{"compound": "TbS2", "space_group": "P21/c", "method": "GGA-PBEsol", "E_form [eV/atom]": -1.84}
{"compound": "CePd4Al4", "space_group": "P4/nmm", "method": "r2SCAN meta-GGA", "E_form [eV/atom]": -0.89}
{"compound": "LiAcTeF2", "space_group": "R3m", "method": "HSE06 hybrid DFT", "E_form [eV/atom]": -3.02}
{"compound": "Th3SiC", "space_group": "Cmcm", "method": "r2SCAN meta-GGA", "E_form [eV/atom]": -0.49}
{"compound": "Na2BaGe4", "space_group": "P1", "method": "r2SCAN meta-GGA", "E_form [eV/atom]": -0.30}
{"compound": "BaNd2ZnS5", "space_group": "I4/mcm", "method": "r²SCANh", "E_form [eV/atom]": -2.15}
{"compound": "MnHf2Te2", "space_group": "I4/mmm", "method": "r²SCAN+rVV10", "E_form [eV/atom]": -0.56}
{"compound": "HfC", "space_group": "P-3m1", "method": "r2SCAN meta-GGA", "E_form [eV/atom]": -0.97, "lab value": "HfC (Fm-3m): formation enthalpy = -226 kJ/mol (298 K)"}
{"compound": "Co2As", "space_group": "P-62m", "method": "r2SCAN meta-GGA", "E_form [eV/atom]": 0.01, "lab value": "Co2As (phase not stated): formation enthalpy = -13.5 kcal/mol, or -0.195 eV/atom (298 K)"}
{"compound": "SbSO2F5", "space_group": "Cc", "method": "r²SCAN+D4", "E_form [eV/atom]": -1.97}
{"compound": "LiLaO2", "space_group": "P4/nmm", "method": "r2SCAN meta-GGA", "E_form [eV/atom]": -2.81}
{"compound": "RbFeTi2O6", "space_group": "Immm", "method": "r2SCAN meta-GGA", "E_form [eV/atom]": -2.74}
{"compound": "CsLiI2", "space_group": "P4/nmm", "method": "HSE06 hybrid DFT", "E_form [eV/atom]": -1.52}
{"compound": "LiAg2F6", "space_group": "Pc", "method": "r2SCAN meta-GGA", "E_form [eV/atom]": -1.66}
{"compound": "BaCrCl4", "space_group": "I41md", "method": "GGA-PBE", "E_form [eV/atom]": -1.73}
{"compound": "layered Li2MnO3", "method": "GGA-PBE", "E_form [eV/atom]": -2.00, "lab value": "formation enthalpy = -1230 kJ/mol (powder, quoted experimental value)"}
{"compound": "CuCr2Se3Cl", "space_group": "P41", "method": "r²SCANh", "E_form [eV/atom]": -0.91}
{"compound": "KWOF2", "space_group": "I212121", "method": "r²SCAN+rVV10", "E_form [eV/atom]": -2.12}
{"compound": "Rb2SnF6", "space_group": "Fm-3m", "method": "PBE0", "E_form [eV/atom]": -2.84}
{"compound": "KFeBr4", "space_group": "Pnma", "method": "r²SCAN+rVV10", "E_form [eV/atom]": -1.15}
{"compound": "Ni2BeZn", "space_group": "Fm-3m", "method": "r2SCAN meta-GGA", "E_form [eV/atom]": -0.26}
{"compound": "Zr2Cu3Zn2", "space_group": "R-3m", "method": "r2SCAN meta-GGA", "E_form [eV/atom]": -0.20}
{"compound": "Bi3SbTe3", "space_group": "R3m", "method": "r²SCAN+rVV10", "E_form [eV/atom]": -0.20}
{"compound": "VCr2B2C", "space_group": "Cmmm", "system": "nonmagnetic calculation", "method": "r2SCAN meta-GGA", "E_form [eV/atom]": -0.48}
{"compound": "MnPbAs", "space_group": "P4/nmm", "method": "GGA-PBE", "E_form [eV/atom]": -0.02}
{"compound": "YGeTe3", "space_group": "R-3", "method": "r²SCAN+rVV10", "E_form [eV/atom]": -0.88}
{"compound": "Tl4CuO2I2", "space_group": "Fmmm", "method": "r²SCAN+rVV10", "E_form [eV/atom]": -0.66}
{"compound": "Be2ZnP2", "space_group": "Ibam", "system": "nonmagnetic calculation", "method": "r²SCAN+rVV10", "E_form [eV/atom]": -0.25}
{"compound": "CaZn2P2", "space_group": "P-3m1", "method": "GGA-PBE", "E_form [eV/atom]": -0.72}
{"compound": "VCrReMn", "space_group": "P4/nmm", "method": "r2SCAN meta-GGA", "E_form [eV/atom]": -0.11}
{"compound": "La2MgNi2", "space_group": "P4/mbm", "method": "r2SCAN meta-GGA", "E_form [eV/atom]": -0.25}
{"compound": "HfGeTe", "space_group": "P4/nmm", "method": "GGA-PBE", "E_form [eV/atom]": -0.67}